At the r²SCAN+U level, orthorhombic V2SrO4 (C222_1, no. 20) shows a calculated VBM–CBM gap of 1.39 eV.

At the DD-r²SCANH level, C5A3 (Al6Ca5O14) shows a calculated VBM–CBM gap of 7.89 eV.

At the HSE06 level, ZnMoO4 (C2/m) shows a calculated VBM–CBM gap of 4.45 eV. When ZnMoO4 (P2/c) is measured, the band gap is 3.17 eV (powder, diffuse reflectance).

According to HSE06, orthorhombic LaRbSiO4 (P2_12_12_1, no. 19) has a calculated VBM–CBM gap of 6.48 eV.

At the HSE06 level, rhombohedral InSbS3 (R3m, no. 160) shows a calculated VBM–CBM gap of 1.31 eV.

At the HSE06 level, cubic GeTe (P2_13, no. 198) shows a calculated VBM–CBM gap of 1.09 eV. In the lab, GeTe (amorphous) shows an optical gap of 0.7 eV (amorphous).

According to HSE06+D3, orthorhombic SnBaSeS2 (Pnma, no. 62) has a calculated VBM–CBM gap of 1.38 eV.

According to r²SCAN+rVV10, orthorhombic GaZnBa4N4 (Cmmm, no. 65) has a calculated VBM–CBM gap of 0.00 eV.

At the r²SCAN+U level, Ba2Mn2TiSi2O9(PO4) (P-1) shows a calculated VBM–CBM gap of 0.57 eV.

At the HSE06 level, stannite SnMgCu2S4 shows a calculated VBM–CBM gap of 1.48 eV. Experimentally, SnMgCu2S4 (I-42m) has a band gap of 1.6 eV.

At the r2SCAN level, tetragonal Ni2La3N3 (I4/mmm, no. 139) shows a calculated VBM–CBM gap of 0.00 eV.

At the HSE06 level, tetragonal AlGaTeO6 (P-42_1m, no. 113) shows a calculated VBM–CBM gap of 3.77 eV.